DFT results

Calculations on RuCuAl<sub>4</sub> (Cmmm) ((100) biaxial strain, ε = -1.5%) with r²SCAN yield a volume per atom of 14 A^3/atom.

Calculations on Cd2ZnS2Se (I-4m2) (+0.5% biaxial strain in the (001) plane) with PET-OMat-S (machine-learned potential) yield a volume per atom of 25 A^3/atom.

With SevenNet-0 (machine-learned potential), we obtain for Cd<sub>2</sub>HgTe<sub>3</sub> (Imm2) a volume per atom of 37 A^3/atom.

With MACE-MPA-0+D3(BJ) (machine-learned potential), we obtain for CsAu3Se2 (P-3m1) (remark: doubtful: it relaxed to a cell whose proportions differ from the given one's by over 8%) a volume per atom of 29 A^3/atom. When it is measured, the volume is 29.64 Å³/atom (diffraction).

With PBE, we obtain for HgZnTe2 (P3m1) (P3m1 order with 33% unlike pairs) a volume per atom of 33 A^3/atom.

Calculations on WMo<sub>3</sub> (P2/m) (+3% [100] uniaxial strain) with rVV10 yield a volume per atom of 16 A^3/atom.

With PBEsol, we obtain for PbTiO2S (Pmm2) a volume per atom of 16 A^3/atom.

With PBE, we obtain for Rh<sub>4</sub>V<sub>4</sub>Si<sub>6</sub>Ge (I4/mmm) a volume per atom of 14 A^3/atom.

Calculations on TiTa (Cmmm) with rSCAN yield a volume per atom of 17 A^3/atom.

Calculations on Re2S3Se (Pm) with PBE+D3(BJ) yield a volume per atom of 18 A^3/atom.

Calculations on tetragonal RbK2Mn2F7 (rubidium potassium manganese fluoride) (I4/mmm) ((001) biaxial strain, ε = +1.5%) with MACE-MPA-0 (machine-learned potential) (remark: not the ground state) yield a volume per atom of 17 A^3/atom.

Calculations on Sc5Al2P7 (C2/m) with vdW-DF-cx yield a volume per atom of 18 A^3/atom.

Calculations on Ga<sub>2</sub>NP (P-6m2) with rev-vdW-DF2 yield a volume per atom of 20 A^3/atom.

With PBE, we obtain for CaCuH<sub>3</sub> (Pm-3m) a volume per atom of 9 A^3/atom.

Calculations on VMoO5 (I4mm) with CHGNet 0.3.0 (machine-learned potential) yield a volume per atom of 17 A^3/atom. Experimentally, VMoO5 (P4/n) has a volume of 13.30 Å³/atom (diffraction).

With PET-OMat-S (machine-learned potential), we obtain for Pb<sub>7</sub>S<sub>4</sub>Se<sub>3</sub> (R-3m) (29% unlike-species pairs, R-3m ordering) a volume per atom of 28 A^3/atom.